Simulation summary

8H hexagonal perovskite LiBa4Ta3O12 | HSE06 | a: 5.791 Å | cell length c: 19.136 Å; vs observed: a = 5.802, c = 19.085 Å (8H perovskite)
CrB-type NbB (Cmcm) | r2SCAN+rVV10 | a: 3.294 Å | lattice parameter b: 8.729 Å | cell length c: 3.162 Å; vs observed: a = 3.297, b = 8.722, c = 3.165 Å (on the paper's own axes)
orthorhombic zinc selenite (ZnSeO3) (Pbca) | PBE+D3 | a: 6.255 Å | lattice parameter b: 12.067 Å | cell length c: 7.201 Å; vs observed: a = 6.225, b = 11.976, c = 7.188 Å (diffraction, on the paper's own axes)
diamond (carbon) | BLYP | a: 3.597 Å; vs observed: a = 3.57 Å (diamond, natural diamond)
tetragonal Cr5Si3 (I4/mcm) | MS2 | a: 9.105 Å | cell length c: 4.627 Å; vs observed: a = 9.188, c = 4.65 Å (T1 tetragonal)
Ba3Ta2Se9 (P21/c) | B3LYP (remark: it relaxed far from the starting structure) | a: 7.784 Å | lattice parameter b: 13.084 Å | cell length c: 18.453 Å | beta: 90.09 °; vs observed: a = 7.358, b = 12.374, c = 17.593 Å (monoclinic Ba3TM2Se9 type, 273 K, single-crystal XRD, on the paper's own axes)
BaHgS2 (Pmc21) | PBE0 | a: 4.239 Å | lattice parameter b: 14.497 Å | cell length c: 7.401 Å; vs observed: a = 4.217, b = 14.409, c = 7.335 Å (296 K, diffraction, on the paper's own axes)
delta-caesium lead triiodide (Pnma) | HSE06 | a: 10.790 Å | lattice parameter b: 4.856 Å | cell length c: 18.111 Å; vs observed: a = 8.864, b = 12.484, c = 8.578 Å (295 K, diffraction, on the paper's own axes)
NiAs-type PtSn (P63/mmc) | RPBE | a: 4.215 Å | cell length c: 5.543 Å; vs observed: a = 4.103, c = 5.428 Å (NiAs type)
monoclinic lead(II) metasilicate (PbSiO3) (P2/c) | revPBE+D3 | a: 11.222 Å | lattice parameter b: 7.060 Å | cell length c: 13.014 Å | beta: 119.37 °; vs observed: a = 11.195, b = 7.037 Å (single crystal, single-crystal X-ray diffraction, on the paper's own axes)
2H-tungsten(IV) selenide | HSE06 | a: 3.284 Å | cell length c: 15.141 Å; vs observed: a = 3.28, c = 12.98 Å (hexagonal)
monoclinic chromium tetraphosphide (CrP4) (C2/c) | r2SCAN0 | a: 5.185 Å | lattice parameter b: 10.926 Å | cell length c: 6.043 Å | beta: 111.96 °; vs observed: a = 5.191, b = 10.76, c = 5.771 Å (on the paper's own axes)